RuTaO4 (Pmmm, orthorhombic); SevenNet-0 (machine-learned potential); volume 11.5 Å^3/atom
portlandite (CaH2O2); MACE-MPA-0+D3(BJ) (machine-learned potential); volume 10.7 Å^3/atom [expt.: volume = 10.97 Å³/atom (298 K, diffraction)]
InScAl2O6 (R3); PBEsol; volume 10.0 Å^3/atom
ScAlN2 (R3m); LDA; volume 12.0 Å^3/atom
LiNbO3-type ZnSnO3 (R3c); rigid-ion Morse (force field); volume 11.0 Å^3/atom
cinnabar (HgS); PET-OMAD-S+D3(BJ) (machine-learned potential); volume 21.5 Å^3/atom [expt.: volume = 23.55 Å³/atom (diffraction)]
NbAu3Se3S (R3m, rhombohedral); PBE; volume 28.1 Å^3/atom
β-Ge3N4; CHGNet 0.3.0+D3(BJ) (machine-learned potential); volume 12.5 Å^3/atom
CrNaSe2 (R-3m, rhombohedral); r2SCAN; volume 20.7 Å^3/atom [expt.: volume = 20.34 Å³/atom (4 K, diffraction)]
Mg2Si (Fm-3m); PET-MAD-S 1.6 (machine-learned potential); volume 21.1 Å^3/atom [expt.: volume = 21.22 Å³/atom (diffraction)]
Ta2WMo2 (Fmmm); EAM (force field); volume 16.6 Å^3/atom
PdPt7GeSi7 (P1); PBEsol; volume 15.0 Å^3/atom